First-principles data

* SnSiO4 in Cmmm, -1.6% uniaxial strain along [100]: GW (G₀W₀@PBE) computed minimum direct energy gap 4.309 eV
* W3MoGeSi7 in Cm, +2.4% biaxial strain in the (001) plane: DFT-r2SCAN a 8.688 angstrom, b lattice parameter 3.304 angstrom, lattice parameter c 12.38 angstrom, theoretical density 8.970 g/cm³, ⟨d_NN⟩ 2.620 angstrom, shortest Ge nearest-neighbour distance 2.637 angstrom
* low-temperature trilithium arsenate, +2.4% uniaxial strain along [001], other dimensions held: SCAN effective mass of electrons 0.60 m_e
* Mg1 O6 Zn5 in Cm, No. 8, +1.6% biaxial strain in the (001) plane: DFT-PBE a 12.19 angstrom, b lattice parameter 3.347 angstrom, lattice parameter c 7.637 angstrom, theoretical density 4.936 g/cm³, ⟨d_NN⟩ 2.006 angstrom, shortest O nearest-neighbour distance 1.992 angstrom
* 2H-barium manganite in P6₃/mmc, No. 194, +1.5% biaxial strain in the (0001) plane: DFT-PBEsol a 5.747 angstrom, lattice parameter c 4.858 angstrom, theoretical density 5.743 g/cm³, ⟨d_NN⟩ 2.104 angstrom, shortest Mn nearest-neighbour distance 1.910 angstrom, maximum first-shell bond length around manganese 1.910 angstrom; vs lab value: unstrained BaMnO3 (P63/mmc): a = 5.699, c = 4.815 Å (diffraction); unstrained BaMnO3 (β, hexagonal, P63/mmc): density = 6.11 g/cm³ (X-ray density)
* copper chromate, atomically thin sheet: DFT-PBEsol (remark: doubtful) largest local spin magnetic moment μ_spin 0.249 Bohr magnetons
* L12 Ag₃Au: DFT-r2SCAN atomic volume 17 Å³/atom
* Hf3NbO8 in Amm2, +0.75% biaxial strain in the (001) plane: CHGNet 0.3.0 (machine-learned potential) strain energy E_s 1.662 meV atom⁻¹, average of the two in-plane principal stresses (tension taken as positive) 3.089 GPa
* N8 Si3 Zr3 in R3, No. 146, -1% uniaxial strain along [0001]: MACE-MPA-0+D3(BJ) (machine-learned potential) strain energy E_s 0.810 meV atom⁻¹, σ_uniaxial (tensile > 0) -2.262 GPa
* C2 Nb1 Ta1 in P4/mmm, No. 123, +1.5% uniaxial strain along [110]: DFT-r2SCAN DOS within ~0.2 eV of E_F 0.326 states/eV per atom, Fermi-surface average of v_F 8.914 10⁵ m/s, strain energy E_s 3.885 meV atom⁻¹, σ_uniaxial (tensile > 0) 7.914 GPa
* LiNbO3 in P4/mbm: RPBE computed minimum direct energy gap 2.150 eV; vs lab value: LiNbO3 (R3c): smallest direct gap = 3.8 eV (single crystal, optical absorption)
* Ca1 Ga2 O6 Zr1 in R32, No. 155: DFT-PBEsol hole eff. mass (directional harmonic avg.) 1.196 m_e
* hcp Cd in P63/mmc: DFT-PBE theoretical density 8.165 g/cm³, a 3.016 angstrom, lattice parameter c 5.803 angstrom, mean distance d_avg of the 12 nearest atoms from the Cd site 3.200 angstrom; vs lab value: density = 8.65 g/cm³ (distorted hexagonal), a = 2.97, c = 5.61 Å (hcp, 298 K)
* Li4NbAg3O8 in C2/m: DFT-PBEsol computed VBM–CBM gap 0.0 eV
* Ag2 Pd1 Sn1 in Pm, No. 6, +1.6% uniaxial strain along [100]: MACE-MPA-0 (machine-learned potential) strain energy E_s 0.724 meV atom⁻¹, σ_uniaxial (tensile > 0) 0.775 GPa
* B4P3N in P-43m: GFN1-xTB (tight binding) atomic volume 10 Å³/atom
* I2 K1 Tl1 in P3̄m1, No. 164: DFT (LDA) C13 16.31 GPa, C33 27.53 GPa, C44 14.64 GPa
* C7 Ge5 in Cm, No. 8: DFT-r2SCAN DOS within ~0.4 eV of E_F 0.162 states/eV per atom
* Mo4GaSe8 in F-43m, +1% biaxial strain in the (111) plane: DFT-r2SCAN (remark: doubtful: the cells may differ in a second way, such as a distortion that only some of them made, so their differences needn't come from the stated change) net magnetic moment μ 0.1 μB per atom
* Cd2 S1 Se1 in Cm, No. 8: DFT-r2SCAN computed VBM–CBM gap 1.3 eV
* YAlO3 in R-3: DFT-PBE atomic volume 12 Å³/atom; vs lab value: YAlO3 (P63/mmc): volume = 12.34 Å³/atom (diffraction)
* Lu1 O3 Sc1 in P3m1, No. 156: GW (G₀W₀@PBE) (remark: doubtful) computed VBM–CBM gap 4.4 eV
* GaAlO3 in R3c, -0.5% biaxial strain in the (0001) plane: DFT (LDA) effective mass of electrons 0.36 m_e
* B1 Co1 Fe1 in Ima2, No. 46, -2% biaxial strain in the (001) plane: PET-OMat-S (machine-learned potential) strain energy E_s 9.755 meV atom⁻¹, average of the two in-plane principal stresses (tension taken as positive) -8.811 GPa